Computed values

compound & space group & method & remark & result & experiment \\
\hline
Er$_{4}$Pt$_{7}$Al$_{6}$ & Im$\bar{3}$m, #229 & PBE & 4f moments left out & net moment 0.00 μB/atom & - \\
CuMnInTe$_{3}$ & Cc, #9 & r²SCAN & - & density 5.55 g/cm³; energy above competing phases 21 meV/atom; cohesive energy 3.14 eV/atom & - \\
Fe$_{3}$GaH & Pm$\bar{3}$m, #221 & r²SCAN & - & volume 10.1 Å³/atom & - \\
CaMn$_{2}$N$_{2}$ & Imm2, #44 & r²SCAN & - & density 3.98 g/cm³; cohesive energy 4.24 eV/atom & - \\
CaMn$_{2}$TeCl$_{4}$ & P$\bar{3}$m1, #164 & PBE+U & - & calculated least direct gap 1.91 eV & - \\
SbB$_{3}$O$_{6}$ & C2, #5 & r²SCAN+D4 & - & density 3.85 g/cm³; energy above competing phases -26 meV/atom & - \\
RbIO$_{3}$ & R3m, #160 & PBE & - & volume 20.0 Å³/atom & RbIO3 (Pm-3m): volume = 18.47 Å³/atom (diffraction) \\
Eu2RhH4 & I4/mmm & r²SCAN & - & largest atomic moment 6.52 μB; magnetisation 1.76 T; size of the spin polarisation at Fermi level 86 %; lead of parallel spins over the best other order 14 meV per magnetic atom & - \\
Y$_{6}$CoBi$_{2}$ & P$\bar{6}$2m, #189 & LDA & - & volume 25.8 Å³/atom & - \\
Ba2IrCl & R-3m & r²SCAN+rVV10 & - & volume 32.4 Å³/atom & - \\
LaNF & C2/m, #12 & r²SCAN+rVV10 & - & energy of formation -2.77 eV/atom & - \\
Tl4Ti3F13 & P1 & r²SCAN+U & - & energy of formation -2.98 eV/atom & - \\
VO & C2/m & r²SCAN & - & density 5.71 g/cm³; cohesive energy 5.97 eV/atom & VO (Fm-3m): density = 5.76 g/cm³ (288 to 298 K); VO (cubic, Fm-3m): cohesive energy = 6.1555 eV per atom (0 K) \\
I$_{6}$BrCl & P$\bar{1}$, #2 & r²SCAN+D4 & - & density 4.44 g/cm³; energy above competing phases 42 meV/atom & - \\
NaV$_{4}$O$_{5}$ & P1, #1 & r²SCAN+U & - & energy of formation -2.17 eV/atom & - \\
W$_{3}$MoB$_{4}$ & Amm2, #38 & r²SCAN & - & shear modulus 208.2 GPa; Young's modulus 521 GPa & - \\